Computed values

EuCa2Zn2 (Cmmm) by r²SCAN -> average volume per atom 30.0 Å³ per atom
Na2RbPS4 (I-42m) by PET-OMat-S (machine-learned potential) -> average volume per atom 26.7 Å³ per atom
La4Ti3O12 (R-3) by PBEsol -> average volume per atom 12.1 Å³ per atom [measured: volume 12.33 Å³/atom (diffraction)]
Pb6ZnS2Se5 (R3m) by PET-OMAD-S (machine-learned potential) -> average volume per atom 33.2 Å³ per atom
NiAu5Pd2 (C222) by HISS -> average volume per atom 16.0 Å³ per atom
SrCaLa4In2N2 (I4/mmm) by r²SCAN -> average volume per atom 26.9 Å³ per atom
K2CuIrH6 (P-3m1), +1% biaxial strain in the (0001) plane by PBEsol+SOC -> average volume per atom 13.9 Å³ per atom
B5N3P2 (Imm2) by r²SCAN -> average volume per atom 8.0 Å³ per atom